Simulation summary

* TaRuO4 (Pmmm): PBEsol volume per atom 11 A^3/atom
* ordered Ta₀.₅Nb₀.₅N, (10-10)-oriented film, about 10 Å thick, with phosphorus in place of the outermost nitrogen: LDA calculated band-gap energy 0.0 eV
* (11-20) CoNiSi₃V surface (R3m), 5.7 Å thin film: PBEsol γ_surf 2.3 J/m2
* Ge₂MoSi₄W₂ (Cm), Ga replacing Ge (next to 1 Mo, 5 Si and 4 W), 1 of 6 replaced: WC N(E) within ~0.4 eV of EF 0.194 states/eV per atom
* MgZn4O5 (I4/mmm), (110) surface, 4.3 Å film: PBEsol IP 5.0 eV
* SnSiO4 (Cmmm), neutral Si-on-Sn antisite, 24-atom cell: r²SCAN mean outward relaxation of the nearest neighbours around the defect -0.164 angstrom, maximum displacement of a host atom from its unrelaxed position 0.232 angstrom
* (11-20) BInPSb surface (P3m1), 7.9 Å thin film: PBE ⟨dNN⟩ 2.163 angstrom, separation of the film's two opposite outermost atomic planes 6.444 angstrom, minimum interatomic distance 1.863 angstrom
* (11-20) AsIn₃P₂ surface (P3m1), 8.4 Å thin film: r²SCAN IP 5.3 eV
* SnPb3O4 (I4mm), sheet, 1 layer: rev-vdW-DF2 electron effective mass m* 0.49 m₀
* (11-20) ordered ZnS₀.₅Se₀.₅ surface (P3m1), 3.9 Å thin film: LDA IP 6.3 eV
* CuO₂Sn (P4mm), two-dimensional structure, 2L: PBE+D3(BJ) (remark: doubtful) mean interlayer distance 4.380 angstrom
* Al₄As₅Ga₂P (P3m1): PBE enthalpy of formation -0.5 eV per atom
* CdO (Fm-3m): r²SCAN volume per atom 13 A^3/atom; vs expt.: volume 12.94 Å³/atom (diffraction)
* ordered HfGe₀.₅Si₀.₅O₄ (C2), Ta replacing Hf (site 2 of 2), 1 of 4 replaced: PBE0@PBE calculated maximum bandgap in the neighbourhood of the Fermi energy 3.844 eV, calculated energy gap between occupied and unoccupied states 3.068 eV, total magnetization of the cell 1 Bohr magnetons, max. atomic spin moment ms 0.721 Bohr magnetons
* tetragonal MgO₆Sr₂W, neutral W-on-Mg antisite, calculated in a cell of 40 atoms: r²SCAN mean outward relaxation of the nearest neighbours around the defect -0.055 angstrom, maximum displacement of a host atom from its unrelaxed position 0.077 angstrom
* MgZn7O8 (Amm2): r2SCAN+rVV10 calculated maximum bandgap in the neighbourhood of the Fermi energy 1.362 eV, calculated energy gap between occupied and unoccupied states 1.362 eV
* (001) CrB-type CaSi surface (Cmcm), 5.8 Å thin film: RPBE work function Φ 3.4 eV
* K₂PbSiTe₄ (C2/m): PET-MAD-S 1.6 (machine-learned potential) compression modulus 28 GPa
* GeSi5 (I-4m2), (100) surface, 7.8 Å film, hydrogen-capped: PBEsol IP 4.7 eV
* S₃SeTaW (P3m1), Sb replacing Ta, 1 of 4 replaced: PBE (remark: doubtful: it includes the strain energy of another functional's geometry) ΔE_sub 4.8 eV
* PtSSe (C2/m), Sb replacing Pt (next to 2 S and 4 Se), 25% Sb substitution: PBE (remark: doubtful) N(E) within ~0.4 eV of EF 0.304 states/eV per atom
* AlCl₆Sc (R-3), Ti replacing Al, 1 of 4 replaced: PBE total magnetization of the cell 1 Bohr magnetons, max. atomic spin moment ms 0.759 Bohr magnetons
* monoclinic CoSb2 (P21/c), (001) surface, 8.8 Å film: PBE N(E) within ~0.2 eV of EF 0.835 states/eV per atom
* ThPd2Si2 (I4/mmm), (100) surface, 4.2 Å film: r²SCAN γ_surf 1.7 J/m2
* 1T-SnSe2 (P-3m1), sheet, 1 layer: SevenNet-l3i5+D3(BJ) (machine-learned potential) energy of cleavage 0.3 J/m2
* ordered LiGa₀.₅Al₀.₅O₂ (C2/m), Zn replacing Ga, 1 of 4 replaced: PBEsol cell length a 9.683 angstrom, unit cell dimension b 2.859 angstrom, c-axis length 4.972 angstrom, mean distance between the dopant and its 6 nearest neighbours 2.035 angstrom, volume change per atom 0.116 %
* GdTl3 (Pm-3m), (111) surface, 5.5 Å film: MACE-MPA-0 (machine-learned potential) γ_surf 0.5 J/m2
* Ta2AsP (Imm2), (010) surface, 8.5 Å film: PBEsol ⟨dNN⟩ 2.512 angstrom, separation of the film's two opposite outermost atomic planes 7.053 angstrom, minimum interatomic distance 2.443 angstrom
* C₂CrTi (R-3m): PBE N(E) within ~0.4 eV of EF 0.577 states/eV per atom
* orthorhombic PtSi (Pnma), (100) surface, 8.4 Å film: PBE work function Φ 5.0 eV; vs expt.: PtSi (Pnma): work function 4.97 eV
* ordered WS₁.₅Se₀.₅ (Cm), two-dimensional structure, 1 monolayer: HSE06 calculated minimum vertical band gap 2.438 eV
* L10 CuNi: PBE (remark: doubtful) volume per atom 11 A^3/atom